Computed values

PBEsol run on stannite CZGS (space group I4̄2m) finished: average volume per atom = 18 Å³/atom
PET-OMAD-S (machine-learned potential) run on rhombohedral GaAlAsBi (space group R3m) finished: average volume per atom = 27 Å³/atom
r2SCAN run on hexagonal Co₂PBr (space group P6̄m2) finished: average volume per atom = 14 Å³/atom
PBEsol run on orthorhombic InGaSb₂ (space group Pmn2₁) finished: average volume per atom = 31 Å³/atom
PBE+D3(BJ) run on monoclinic Mo₄S₃Se₂Te₃ (space group Pm), +2% biaxial strain parallel to (001) finished: average volume per atom = 21 Å³/atom
PBEsol run on pre-perovskite PbTiO3 (space group I4/m), +0.75% biaxial strain in the (001) plane finished: average volume per atom = 15 Å³/atom [experimental value: unstrained PbTiO3 (I4/m): volume = 14.65 Å³/atom (293 K, diffraction)]
PBEsol run on NaLaZn2Cd2P4 (space group Pm), +1% uniaxial strain along [010] finished: average volume per atom = 21 Å³/atom
PBEsol run on rhombohedral Co₂Ni₃Si₁₀ (space group R3̄m), under uniaxial strain of +0.5% in the [0001] direction finished: average volume per atom = 13 Å³/atom